In experiments on unstrained InP (sphalerite, F-43m), the band gap is 1.35 eV (at Γ). When indium phosphide ([110]–[001] shear strain: +3.6%) is calculated with GW (G0W0 from PBE), the calculated band gap is 1.1 eV.

We ran DFT-PBE on orthorhombic ReNiP (No. 62) and found that its density of states within about 0.4 eV of the Fermi level is 0.587 states/eV per atom.

We ran CHGNet 0.3.0+D3(BJ) (machine-learned potential) on NiBr2 (R-3m) (+2.4% biaxial strain in the (0001) plane, other dimensions held) and found that its lowest optical phonon at the zone centre (negative if imaginary) is -28.92 cm⁻¹.

We ran DFT-PBEsol on PtGe3Se3Te (P4/mmm) and found that its volume is 21 Å³/atom.

When hexagonal Ru2B3 (No. 194) (+2% (10-10) biaxial strain, out-of-plane dimension fixed) is calculated with DFT (r2SCAN), the mean distance to the nearest neighbour is 2.074 Å, the shortest distance from B to its first shell of neighbours is 1.868 Å and the longest distance from B to its first shell of neighbours is 2.229 Å.

We ran DFT-PBE on Sm2Fe3As4 (Ibam) and found that its volume is 18 Å³/atom.

When NaCoTaO4 (P4322) is calculated with PBE+U, the formation energy is -2.5 eV/atom.

When tetragonal MnCo7 (No. 123) is calculated with DFT (r2SCAN) (remark: doubtful: it includes the strain energy of another functional's geometry), the formation energy is 0.0 eV/atom.

Experiment gives InCl (phase not stated) a density of 4.19 g/cm³ (cubic). We ran rev-vdW-DF2 on tetragonal indium(I) chloride (No. 139) and found that its density is 3.715 g/cm³, its mean distance to the nearest neighbour is 2.888 Å, its lattice constant a is 4.370 Å, its lattice constant c is 14.07 Å and its mean distance from the In site to its 2 nearest neighbours is 3.009 Å.

In experiments on unstrained CuBr (F-43m), the volume is 23.03 Å³/atom (diffraction). We ran DFT (r2SCAN) on gamma-copper(I) bromide (No. 216) ((111)-plane biaxial strain: -1%) and found that its volume is 22 Å³/atom.

We ran DFT-PBE on hexagonal Pt2Sn3 (No. 194) and found that its density of states within about 0.2 eV of the Fermi level is 0.324 states/eV per atom.

When hexagonal TaNbP2 (No. 174) is calculated with PET-MAD-S 1.6 (machine-learned potential) (remark: without LO-TO splitting), the highest zone-center phonon is 401 cm-1.

When orthorhombic Ag3Cu2NiSn2 (No. 38) (-2.25% (010) biaxial strain, out-of-plane dimension fixed) is calculated with DFT-PBEsol, the mean distance to the nearest neighbour is 2.665 Å, the shortest distance from Cu to its first shell of neighbours is 2.612 Å and the longest distance from Cu to its first shell of neighbours is 3.042 Å.

When monoclinic Sc3In2N5 (No. 12) (uniaxial strain ∥ [001]: -2.25%) is calculated with DFT-PBE, the energy relative to the unstrained cell is 6.567 meV/atom and the uniaxial stress, positive in tension is -7.467 GPa.

Experiment gives Sn (I4/mmm) a volume of 29.51 Å³/atom (diffraction). When bct tin (No. 139) is calculated with DFT-PBEsol, the volume is 26 Å³/atom.

In experiments on ZnCO3 (R-3c), the highest zone-centre phonon is 1408 cm⁻¹ (powder, Raman). We ran MACE-MPA-0 (machine-learned potential) on smithsonite (zinc carbonate) (remark: without LO-TO splitting) and found that its highest zone-center phonon is 1362 cm-1.